Calculated properties

With r2SCAN+U, we obtain for monoclinic Sr4Ca4Mn7TiO24 in Cm, #8 a magnetic moment per atom of 0.07 Bohr magnetons per atom.

Calculations on monoclinic V3Mo2Cr2 in C2/m, #12 with DFT (r2SCAN) yield a mean atomic volume of 13.8 Å³ per atom.

With DFT (r2SCAN), we obtain for monoclinic Sm3Ru2Ge4 in C2/m, #12 an unscreened intraband plasma energy of 2.79 eV, a lowest bare plasma energy over all polarisations of 1.97 eV, a lowest-energy plasmon of 15.96 eV, a solar absorptance αs (opaque) of 48 %, a fraction of daylight transmitted by a 10-nm-thick film of 29 % and a width of the photon-energy range with hyperbolic dispersion of 0.00 eV.

Calculations on hexagonal Ba2BiRuO6 in P63/mmc, #194 with DFT (r2SCAN) yield a Ru NQCC (absolute value) of 8.05 MHz and a frequency of the uppermost Ru NQR line of 2.41 MHz.

With DFT (r2SCAN), we obtain for cubic sodium oxide in Fm-3m, #225 a compression modulus of 53 GPa. In experiments on it, the bulk modulus is 55.6 GPa (synchrotron powder X-ray diffraction in a diamond anvil cell).

With r2SCAN+rVV10, we obtain for orthorhombic Ge4Se9 in Pca21, #29 a me* along a of 0.46 m_e, an effective mass of electrons along the crystallographic c axis of 1.4 m_e and an effective electron mass in the b direction of 1.8 m_e.

With hybrid DFT (HSE06), we obtain for orthorhombic NiPS in Pmn21, #31 a calculated band gap of 0.00 eV.

With DFT (r2SCAN), we obtain for orthorhombic Cu5Al in Cmmm, #65 a reflectance at 450 nm of 40 %, a reflectance at 550 nm of 67 %, a reflectance at 633 nm of 88 % and a reflectance at 650 nm of 90 %.

With DFT (r2SCAN), we obtain for tetragonal ZnGaAlSe4 in I-4, #82 a shear modulus of 27.5 GPa, a tensile modulus of 68.9 GPa, a Poisson's ratio ν of 0.25, a volumetric mass density of 4.72 g cm⁻³, a bulk modulus (K) of 46.1 GPa and a universal anisotropy index A^U of 1.1.

With DFT (r2SCAN), we obtain for trigonal Ag7Au3Sn in P3m1, #156 a 4d-projected electron count per Ag site in the occupied bands of 9.9, a centroid of the occupied Ag 4d PDOS (EF = 0) of -4.87 eV, a 5d-projected electron count per Au site in the occupied bands of 9.8, a centroid of the occupied Au 5d PDOS (EF = 0) of -4.35 eV, a 5s-projected electron count per Sn site in the occupied bands of 1.6 and a centroid of the occupied Sn 5s PDOS (EF = 0) of -7.79 eV.

Calculations on CsAgF3 in I4/mcm with DFT (r2SCAN) yield a shear modulus of 20.5 GPa, a tensile modulus of 53.4 GPa, a Poisson's ratio ν of 0.30, a volumetric mass density of 5.54 g cm⁻³, a bulk modulus (K) of 42.0 GPa and a universal anisotropy index A^U of 0.50.

Calculations on tetragonal ScNi2IrB in P4/mmm, #123 with DFT (r2SCAN) yield a 2p-projected electron count per B site in the occupied bands of 2.9 and a centroid of the occupied B 2p PDOS (EF = 0) of -5.18 eV.